At the r²SCAN0 level, C5BCl2MnO5 [Fdd2] shows a computed smallest direct gap of 6.113 eV.

At the HISS+SOC level, L12 TiIr3 [Pm-3m] (at 2 GPa) shows a bulk modulus of 358 GPa.

At the HSE06 level, Mg2HfGeO6 [R3] (R3 order with 100% unlike pairs) shows a lattice constant a of 5.111 Å, a lattice constant c of 13.71 Å, a density of 6.353 g/cm³ and a mean distance to the nearest neighbour of 1.943 Å.

At the PBEsol+SOC level, AuAg [P4/nmm] (remark: doubtful) shows a mean Fermi velocity of 10.06 10⁵ m/s.

At the PET-OMat-S (machine-learned potential) level, Sr2RhCoSi2 (strontium rhodium cobalt silicide) [P-4m2] shows a volume of 24.1 Å³ per atom.

At the r2SCAN level, L12 CoPt3 (under uniaxial strain of -1% in the [001] direction) shows a density of states within about 0.2 eV of the Fermi level of 0.798 states/eV per atom, a mean Fermi velocity of 4.230 10⁵ m/s, a spin polarisation near the Fermi level of -16.87 % and a largest spin moment on one atom of 2.203 μB. In experiments on unstrained CoPt3 (Pm-3m), the ordered moment is 1.64 μB (for Co, polarized neutron diffraction).

At the PBEsol level, intermetallic Sc3Hf2TaCo6 [Cmmm] shows a magnetic moment of 0.26 μB per atom.

According to HSE06, ZnGe3C2 [P3m1] (remark: doubtful) has a density of states within about 0.2 eV of the Fermi level of 0.276 states/eV per atom.

According to PBEsol+SOC, triuranium silicide (U3Si) [I4/mmm] (C2/m starting geometry) (remark: doubtful: it includes the strain energy of another functional's geometry) has a formation energy of -0.25 eV per atom. Experimentally, U3Si (I4/mcm) has a formation enthalpy of -100 kJ/mol (fluorine bomb calorimetry).

At the MS2 level, CaAl2S4 [I422] shows a volume of 21.9 Å³ per atom.

According to HSE06, Pb5S2Se2Te [C2/m] has a computed band gap of 0.86 eV.

At the r2SCAN level, Pb3HgTe4 (lead mercury telluride) [P4/mmm] (pressurized to 4 GPa) (remark: doubtful: the average over energy may be far from the value at the Fermi level itself, and can even change the other way) shows a density of states within about 0.2 eV of the Fermi level of 0.291 states/eV per atom.